DFT results

- monoclinic CoPtGeSi (Pm): GGA-PBE volume per atom 14.2 Å^3/atom
- Fe2SeTe (P-3m1): PET-OMat-S (machine-learned potential) volume per atom 17.7 Å^3/atom
- trigonal ordered Sc<sub>0.5</sub>Al<sub>0.5</sub>N (P3m1): PET-MAD-S 1.6 (machine-learned potential) volume per atom 12.4 Å^3/atom
- cubic gallium arsenide, +1.5% biaxial strain in the (001) plane: PBE+D3(BJ) volume per atom 23.5 Å^3/atom; vs expt.: unstrained GaAs (F-43m): volume = 22.59 Å³/atom (diffraction)
- tetragonal SrMn<sub>4</sub>Cu<sub>5</sub>Zn<sub>2</sub> (P4/mbm): GGA-PBE volume per atom 15.6 Å^3/atom
- triclinic ordered Sc<sub>0.5</sub>In<sub>0.5</sub>N (P-1): GGA-PBE volume per atom 12.3 Å^3/atom
- orthorhombic TlGaTi<sub>2</sub>S<sub>6</sub> (Pmm2): PET-OMat-S (machine-learned potential) (remark: doubtful: it relaxed to a cell whose proportions differ from the given one's by over 8%) volume per atom 27.6 Å^3/atom
- anatase-type zirconia (I4<sub>1</sub>/amd), +1.5% uniaxial strain along [001]: rigid-ion Morse (force field) volume per atom 14.4 Å^3/atom; vs expt.: unstrained ZrO2 (P21/c): volume = 11.73 Å³/atom (298 K, diffraction)
- tetragonal ordered Cd<sub>0.5</sub>Zn<sub>0.5</sub>O (P4/mmm): r²SCAN+rVV10 volume per atom 11.8 Å^3/atom
- YNbO4 (I-4m2): PET-MAD-S 1.6+D3(BJ) (machine-learned potential) volume per atom 14.6 Å^3/atom; vs expt.: YNbO4 (C2/c): volume = 12.36 Å³/atom (diffraction)
- orthorhombic FePtB<sub>2</sub> (Imma): GGA-PBEsol volume per atom 9.2 Å^3/atom
- body-centered cubic gold: LAK volume per atom 19.4 Å^3/atom; vs expt.: Au (Fm-3m): volume = 16.88 Å³/atom (293 K, diffraction)
- trigonal Cd<sub>3</sub>S<sub>2</sub>Se (P3m1), -3% biaxial strain in the (0001) plane: Stillinger-Weber (force field) volume per atom 24.6 Å^3/atom
- tetragonal Co<sub>2</sub>Cu (I4/mcm): MEAM (force field) volume per atom 12.6 Å^3/atom
- hexagonal Au<sub>2</sub>GaBSi<sub>2</sub> (P-6m2): GGA-PBEsol volume per atom 15.8 Å^3/atom
- tetragonal LaYAl<sub>2</sub>O<sub>6</sub> (I-42m): PET-OMat-S (machine-learned potential) volume per atom 10.7 Å^3/atom
- hexagonal ordered Ta<sub>0.5</sub>Nb<sub>0.5</sub>C (P-6m2), P-6m2 order with 62% unlike pairs: GGA-PBE volume per atom 11.6 Å^3/atom
- α-cristobalite silica, -1% uniaxial strain along [001]: SevenNet-l3i5 (machine-learned potential) volume per atom 15.2 Å^3/atom; vs expt.: unstrained SiO2 (P41212): volume = 14.27 Å³/atom (diffraction)
- rhombohedral PbSnPAs (R3m): rev-vdW-DF2 volume per atom 32.3 Å^3/atom
- MnSe (P63/mmc), at 4 GPa: GGA-PBEsol (remark: not the ground state) volume per atom 16.1 Å^3/atom; vs expt.: MnSe (P63mc) at ambient pressure: volume = 24.70 Å³/atom (diffraction)
- orthorhombic HfSi (hafnium monosilicide) (Cmmm): MACE-MPA-0 (machine-learned potential) volume per atom 17.9 Å^3/atom; vs expt.: HfSi (Pnma): volume = 16.97 Å³/atom (diffraction)
- macedonite (lead titanate): PET-MAD-S 1.6 (machine-learned potential) volume per atom 13.1 Å^3/atom; vs expt.: volume = 12.67 Å³/atom (158 K, diffraction)
- cubic Ni<sub>2</sub>MnGa (Fm-3m): PET-OMat-S (machine-learned potential) volume per atom 12.1 Å^3/atom
- trigonal Al<sub>3</sub>NPAs (P3m1): LDA volume per atom 17.1 Å^3/atom